Crystal  Space group  System  Theory  Remark  ω<sub>max</sub>(Γ) [cm⁻¹]  experiment
trigonal ordered Si<sub>0.5</sub>Ge<sub>0.5</sub>  P3m1  pressurized to 4.5 GPa  r2SCAN meta-GGA  without LO-TO splitting  435  Si0.5Ge0.5 (diamond-type random alloy, Fd-3m): highest zone-centre phonon 490 cm⁻¹ (film, 300 K, Raman scattering)